First-principles data

Task: estimate the PET-OMat-S (machine-learned potential) result for CrB-type ZrSi.
Answer: mean atomic volume 17.7 Å³ per atom
Experimentally, ZrSi (Cmcm) has a volume of 17.49 Å³/atom (diffraction).

Task: estimate the HISS result for Mg5 Ni1 O6 (C2/m).
Answer: mean atomic volume 9.1 Å³ per atom

Task: estimate the DFT-r2SCAN result for HfPt2Ag (I4/mmm).
Answer: mean atomic volume 16.6 Å³ per atom

Q: What does DFT-r2SCAN give for Mg4Bi2AsPO12 (Amm2) (at 6 GPa)?
A: The mean atomic volume is 12.0 Å³ per atom.

Task: estimate the PET-OMAD-S (machine-learned potential) result for ZrCuZn2 (F-43m).
Answer: mean atomic volume 14.9 Å³ per atom

Q: What does DFT (LDA) give for Ag2 S4 Sn1 Zn1 (I-42m)?
A: The mean atomic volume is 21.9 Å³ per atom.

Task: estimate the BEEF-vdW result for Pb1 Se2 (I4/mcm).
Answer: mean atomic volume 28.6 Å³ per atom

Q: What does TM give for O4 Sn1 Zr1 (I-4m2) (biaxially strained by +0.8% in the (001) plane)?
A: The mean atomic volume is 14.4 Å³ per atom.

Q: What does DFT-r2SCAN give for Ba1 O8 Sr1 W2 (I-4)?
A: The mean atomic volume is 15.8 Å³ per atom.

Q: What does HSE12 give for Mg2La2CuAgP4 (Cm)?
A: The mean atomic volume is 21.4 Å³ per atom.

Task: estimate the DFT-HSE06 result for C2 Ta1 Ti1 (P-3m1).
Answer: mean atomic volume 10.5 Å³ per atom

Task: estimate the DFT-HSE06 result for Al1 As1 Ba2 O6 (Fm-3m).
Answer: mean atomic volume 11.7 Å³ per atom